Calculated properties

compound; space group; method; atomic volume [Å³ per atom]; expt.
HgPSe2S; P-1; r2SCAN+rVV10; 25.7; -
CsPbClF2; P3m1; PBEsol; 25.4; -
MgMoO4; Cmcm; r2SCAN; 13.1; MgMoO4 (C2/m): volume 13.23 Å³/atom (293 K, diffraction)
S4O11; P1; r2SCAN+rVV10; 13.3; -